First-principles data

* Ba6Re2N6O (#148), +1.6% biaxial strain in the (0001) plane, other dimensions held: DFT-PBEsol (remark: doubtful) net magnetic moment μ 0.1 μB per atom
* MnFe2Al (#216): DFT-PBEsol (remark: not the ground state) net magnetic moment μ 1.7 μB per atom; vs expt.: MnFe2Al (Fm-3m): saturation moment per atom 0.3425 μB (2 K, spontaneous magnetization)
* LaCo12B6 (#166): DFT-PBEsol net magnetic moment μ 0.3 μB per atom; vs expt.: saturation moment per atom 0.285 μB (5 K, at 5 T)
* Sc2NiInO6 (#146): HSE12s net magnetic moment μ 0.1 μB per atom
* MnCo2Ge (#225), -1.5% biaxial strain in the (001) plane: DFT (r2SCAN) net magnetic moment μ 1.3 μB per atom; vs expt.: unstrained MnCo2Ge (Fm-3m): saturation moment per atom 1.33 μB (bulk)
* SnReF6 (#148): DFT (LDA) net magnetic moment μ 0.4 μB per atom
* CrCd3Te4 (#215), on the lattice of CrCu3Te4: MGGAC net magnetic moment μ 0.5 μB per atom
* SmOF (R-3m): DFT (r2SCAN) net magnetic moment μ 1.7 μB per atom